Calculated properties

PET-OMAD-S (machine-learned potential) run on SiC [No. 156] (remark: without LO-TO splitting) finished: maximum zone-center phonon frequency (no LO-TO splitting) = 956 cm⁻¹ [experiment: SiC (3-layer polytype, F-43m): highest zone-centre phonon = 795 cm⁻¹ (Raman)]